Measurements on Sr2PbO4 (Pbam) find an optical gap of 1.75 eV (roughly, at room temperature, by diffuse reflectance, on a powder). Sr2PbO4 [I4/mmm] was studied in DFT-HSE06, where its theoretical smallest valence-to-conduction band gap at the same k-point equals 3.111 eV.